Simulation summary

compound; symmetry; system; functional; remark; result; expt.
Ti3C2Ge MAX phase; -; -2.4% biaxial strain parallel to (0001); PET-OMAD-S (machine-learned potential); -; volume 11.6 Å³/atom; -
Zn3STe2; Cm, no. 8; (010) biaxial strain, ε_∥ = +3%, ε_⊥ = 0; Stillinger-Weber (force field); -; "energy relative to the unstrained cell 24.11 meV/atom; mean in-plane stress, positive in tension 4.630 GPa"; -
TaW2; I4/mmm; -; PET-OMAD-S (machine-learned potential); -; volume 16.3 Å³/atom; -
CdHgO2; P4/mmm, no. 123; (001) biaxial strain, ε_∥ = +2.4%, ε_⊥ = 0; PBE; -; theoretical band gap 0.00 eV; -
RhPd; P4/mmm; -3.6% uniaxial strain along [110], other dimensions held; PBE; -; "density of states within about 0.2 eV of the Fermi level 1.845 states/eV per atom; mean Fermi velocity 3.451 10⁵ m/s; energy relative to the unstrained cell 19.56 meV/atom; uniaxial stress, positive in tension -12.12 GPa"; -
Nb3VO8; Cmmm, no. 65; [001] axis strained uniaxially by +1.2%; PBEsol; -; magnetic moment 0.27 μB/atom; -
YAlO3; Cm; -; rSCAN; -; electron effective mass 0.79 m_e; -
LaMn2Ge2; I4/mmm, no. 139; shear strain of +2.25% between the [001] and [100] directions; PBE; -; "density of states within about 0.2 eV of the Fermi level 0.667 states/eV per atom; spin polarisation near the Fermi level -31.81 %; largest spin moment on one atom 2.130 μB; energy relative to the unstrained cell 2.231 meV/atom; shear stress 1.752 GPa"; unstrained LaMn2Ge2 (ThCr2Si2-type tetragonal, I4/mmm): ordered moment 3.13 μB (for Mn, 28 K, powder neutron diffraction)
L10 NiZn; P4/mmm; -1% uniaxial strain along [110]; r2SCAN; -; density of states within about 0.2 eV of the Fermi level 0.292 states/eV per atom; -
HfTiGe2Si2; F222, no. 22; +1.2% biaxial strain parallel to (001); PET-OMAD-S (machine-learned potential); -; "energy relative to the unstrained cell 3.388 meV/atom; mean in-plane stress, positive in tension 2.842 GPa"; -
Sb2Te3; -; sheet; LDA; -; lowest optical phonon at the zone centre (negative if imaginary) 50.44 cm⁻¹; -
InGa3P4; R3m, no. 160; -; LDA; doubtful: it includes the strain energy of another functional's geometry; formation energy -0.33 eV/atom; -